* Y2TaNbO8 (C2): r2SCAN meta-GGA calculated largest energy gap near the Fermi level 4.090 eV, calculated HOMO-LUMO gap 4.090 eV
* ordered In0.5Al0.5N (P3m1), phosphorus dopant on a nitrogen site (next to 3 Al and 1 In), on 1 of 18 sublattice sites: HSE06@PBE calculated largest energy gap near the Fermi level 2.023 eV, calculated HOMO-LUMO gap 2.023 eV [observed: In0.5Al0.5N (alloy, wurtzite, P63mc): optical gap = 2.56 eV (film, sputtered on sapphire, degenerate n-type 10^20-10^21 cm-3, Burstein-Moss shifted)]
* ordered W0.5Mo0.5SSe (P3m1), biaxially strained by -1.5% in the (0001) plane: r²SCAN0 calculated largest energy gap near the Fermi level 2.146 eV, calculated HOMO-LUMO gap 2.146 eV [observed: W0.5Mo0.5SSe (alloy, P63/mmc): optical gap = 1.74 eV (nanostructure, UV-Vis absorbance)]
* ScIn2GaO6 (R3), Al substituting for Ga, 1 in 4: DFT (PBEsol) calculated largest energy gap near the Fermi level 2.468 eV, calculated HOMO-LUMO gap 2.468 eV
* Si, substitutional phosphorus, P doping level: 1.85%: PW91 calculated largest energy gap near the Fermi level 0.532 eV, calculated HOMO-LUMO gap 0.000 eV [observed: undoped Si (diamond cubic, Fd-3m): band gap = 1.12 eV (300 K, absorptance spectroscopy with Tauc analysis)]
* ordered Mg0.75Cd0.125Zn0.125O (P2/m), neutral hydrogen interstitial, 32-atom supercell: WC calculated largest energy gap near the Fermi level 2.130 eV, calculated HOMO-LUMO gap 0.000 eV
* Sc2O3 (P-3m1): PBE0 calculated largest energy gap near the Fermi level 5.975 eV, calculated HOMO-LUMO gap 5.975 eV [observed: Sc2O3 (Ia-3): band gap = 5.7 eV]
* ordered In0.6Al0.4P0.6As0.4 (Cm), neutral phosphorus-on-indium antisite defect (site 2 of 3), 30-atom supercell: DFT-LDA calculated largest energy gap near the Fermi level 0.441 eV, calculated HOMO-LUMO gap 0.441 eV
* Bi3SbTe6 (R3m), arsenic dopant on a tellurium site (site 4 of 6), As doping level: 5.56%: rev-vdW-DF2 calculated largest energy gap near the Fermi level 0.207 eV, calculated HOMO-LUMO gap 0.000 eV
* ordered GaAs0.75P0.25 (P-43m), tellurium dopant on a phosphorus site, on 1 of 4 sublattice sites: DFT (PBE) calculated largest energy gap near the Fermi level 0.715 eV, calculated HOMO-LUMO gap 0.000 eV [observed: GaAs0.75P0.25 (alloy, F-43m): band gap = 1.72 eV (film, photoluminescence)]
* ordered PbZr0.5Ti0.5O3 (Pmm2): DFT-LDA calculated largest energy gap near the Fermi level 2.229 eV, calculated HOMO-LUMO gap 2.229 eV
* PbHg2Zn3Se6 (Cm): DFT (PBE) calculated largest energy gap near the Fermi level 0.993 eV, calculated HOMO-LUMO gap 0.993 eV
* ordered Cd0.5Zn0.5S (P-4m2), gold dopant on a cadmium site, on 1 of 8 sublattice sites: revTPSS calculated largest energy gap near the Fermi level 1.145 eV, calculated HOMO-LUMO gap 0.000 eV
* ZnSe, neutral missing selenium atom, 32-atom supercell: RPBE calculated largest energy gap near the Fermi level 2.109 eV, calculated HOMO-LUMO gap 2.109 eV [observed: undoped ZnSe (F-43m): band gap = 2.7 eV (bulk)]
* ordered Bi2S1.5Te1.5 (P-1), neutral missing bismuth atom (site 1 of 2), 30-atom supercell: PBEsol0 (remark: doubtful) calculated largest energy gap near the Fermi level 1.121 eV [observed: undoped Bi2S1.5Te1.5 (alloy, R-3m): band gap = 0.2 eV (ARPES at 10-80 K)]
* Al7Te10 (R32): PBE0@PBE calculated largest energy gap near the Fermi level 2.910 eV, calculated HOMO-LUMO gap 2.910 eV